Computed values

When BaSnF₆ (space group R-3) is calculated with SevenNet-l3i5 (machine-learned potential), the V/N is 21.7 Å^3/atom.
When tetragonal PbTiO₃ (space group P4mm) (under uniaxial strain of +3% in the [110] direction) is calculated with GGA-PBEsol, the V/N is 12.5 Å^3/atom. Experiment gives unstrained PbTiO3 (P4mm) a volume of 12.63 Å³/atom (diffraction).
We ran GGA-PBE on MgCdSn2Se4 (space group Cmmm) (+1.6% uniaxial strain along [001]) and found that its lattice parameter along the a axis is 8.221 Å, its b is 11.70 Å, its unit-cell parameter c is 4.212 Å, its mass per unit volume is 5.657 g/cc, its mean nearest-neighbor separation is 2.896 Å and its shortest Mg–neighbor distance in the first coordination shell is 2.842 Å.
We ran PET-OMAD-S+D3(BJ) (machine-learned potential) on trigonal Se and found that its V/N is 22.4 Å^3/atom. Measurements on Se (P3221) find a volume of 27.10 Å³/atom (diffraction).